Computed values

Calculations on LaAlCO (space group P4/nmm, no. 129) with r2SCAN meta-GGA yield a volume of 15.2 Å³ per atom. With HSEsol, we obtain for K2Zn3Te4 (space group C222) a volume of 30.4 Å³ per atom. Calculations on Y5S7 (space group C2/m) with r2SCAN meta-GGA yield a volume of 22.9 Å³ per atom. With r2SCAN+rVV10, we obtain for NbSeBr (space group Imm2, no. 44) a volume of 23.7 Å³ per atom. With HSE06 hybrid DFT, we obtain for Cs₂AgNiF₆ (space group P4/mmm, no. 123) a volume of 16.6 Å³ per atom. With r2SCAN meta-GGA, we obtain for Sr₃Zn₂Ge₂ (space group Immm, no. 71) a volume of 28.1 Å³ per atom. Calculations on LiAg₃VO₄ (space group C2/m, no. 12) with r2SCAN+rVV10 yield a volume of 13.8 Å³ per atom. With r2SCAN+U, we obtain for FeAlO₃ (space group R32, no. 155) a volume of 9.3 Å³ per atom. As measured, FeAlO3 (Pna21) has a volume of 9.82 Å³/atom (30 K, diffraction). Calculations on VCrB₂ (space group Amm2, no. 38) with r2SCAN meta-GGA yield a volume of 8.6 Å³ per atom. With DFT (PBE), we obtain for Ta₂Ir₂B₅ (space group P6̄m2, no. 187) (ISPIN = 1) a volume of 10.8 Å³ per atom. Calculations on CdZnNI (space group Pnma, no. 62) with r2SCAN meta-GGA yield a volume of 22.6 Å³ per atom. With r2SCAN meta-GGA, we obtain for Li₂Cu₅S₅ (space group P3m1, no. 156) (ISPIN = 1) a volume of 15.7 Å³ per atom. With r2SCAN meta-GGA, we obtain for Ca₂MgMn₂P₂O₂ (space group I4/mmm, no. 139) a volume of 15.4 Å³ per atom. Calculations on NdRu₃B₂ (space group P6/mmm, no. 191) with r2SCAN meta-GGA yield a volume of 13.4 Å³ per atom. As measured, NdRu3B2 (P6/mmm) has a volume of 13.32 Å³/atom (diffraction). Calculations on SrBeC₄ (space group R32, no. 155) with r2SCAN meta-GGA yield a volume of 18.9 Å³ per atom. Calculations on Na₂V₃O₆ (space group Cm, no. 8) with r2SCAN meta-GGA yield a volume of 11.2 Å³ per atom. With r2SCAN meta-GGA, we obtain for Ge₂SiO₆ (space group C2, no. 5) a volume of 13.2 Å³ per atom. With r2SCAN meta-GGA, we obtain for Ca₂MgNi₂ (space group P4/mbm, no. 127) a volume of 21.2 Å³ per atom. With r2SCAN+rVV10, we obtain for Ba3SnS4 (space group Pm-3m) a volume of 30.7 Å³ per atom. With r2SCAN meta-GGA, we obtain for Rb₄NaYO₄ (space group I222, no. 23) a volume of 21.8 Å³ per atom. Calculations on LaIr2BeSi (space group P4/nmm) with DFT (PBE) yield a volume of 16.9 Å³ per atom. Calculations on Bi₂HgTe₄ (space group P3m1, no. 156) with r2SCAN+rVV10 yield a volume of 34.9 Å³ per atom. With r2SCAN meta-GGA, we obtain for LuFeCo (space group Imma) a volume of 15.2 Å³ per atom. With r2SCAN+rVV10, we obtain for CuMnTe2 (space group I-42d) a volume of 27.3 Å³ per atom.